DFT results

PBE gives a (0001) slab of tantalum disilicide (TaSi$_{2}$) (slab thickness of about 11 Å) an electron work function of 4.19 eV. PBE gives the (100) TaTi surface [Cmmm] (9.7 Å thick) an electron work function of 3.52 eV. PBEsol predicts that a 2D sheet of ordered Zr$_{0.5}$Ti$_{0.5}$S$_{1.25}$Se$_{0.75}$ has an electron work function of 5.57 eV. PBEsol predicts that the (110) surface of rock-salt HfC [Fm-3m] (4.9 Å film) has an electron work function of 3.65 eV. In the lab, HfC (Fm-3m) shows a work function of 4.63 eV. PBEsol predicts that the (110) AlCoCu surface [F-43m] (9.7 Å thick) has an electron work function of 4.49 eV. PBE predicts that the (100) orthorhombic platinum monosilicide surface [Pnma] (5.6 Å thick) has an electron work function of 5.09 eV. As measured, PtSi (Pnma) has a work function of 4.97 eV. PBEsol gives a (001) slab of Co$_{3}$Fe (film thickness ~8 Å, {111}-oriented with respect to the parent cubic axes, Al in place of the outermost Fe) an electron work function of 4.73 eV. PBEsol gives a (111) film of Sc3Al (about 10 Å thick, with Zr for the outermost Sc) an electron work function of 4.09 eV. r2SCAN+rVV10 gives a (010) film of WGeSi (about 8 Å thick ({001} on the underlying tetragonal axes), with Pt for the outermost Ge) an electron work function of 4.83 eV. RPBE predicts that a (100) film of NbMo (about 8 Å thick, with Re for the outermost Mo) has an electron work function of 3.73 eV. PBEsol predicts that the (11-20) CNNbTi surface [R3m] (6.1 Å thick) has an electron work function of 3.83 eV. LDA gives a 2D sheet of ordered AlSb$_{0.5}$As$_{0.5}$ [P4mm] (4 ML) (remark: doubtful) an electron work function of 4.64 eV.